delafossite AgAlO₂ (R3̄m)
functional: LDA
computed band gap: 1.45 eV
experimental value: band gap = 3.2 eV (3-layer polytype, powder, diffuse reflectance)

Mg₄GaSn (P4/mmm)
functional: PBEsol
atomic volume: 23.9 Å³/atom

ZrW₂SSe₅ (Cm)
functional: GFN1-xTB (tight binding)
computed band gap: 0.00 eV

MgSnCl6 (R-3)
functional: r2SCAN+D3(BJ)
εs: 8.5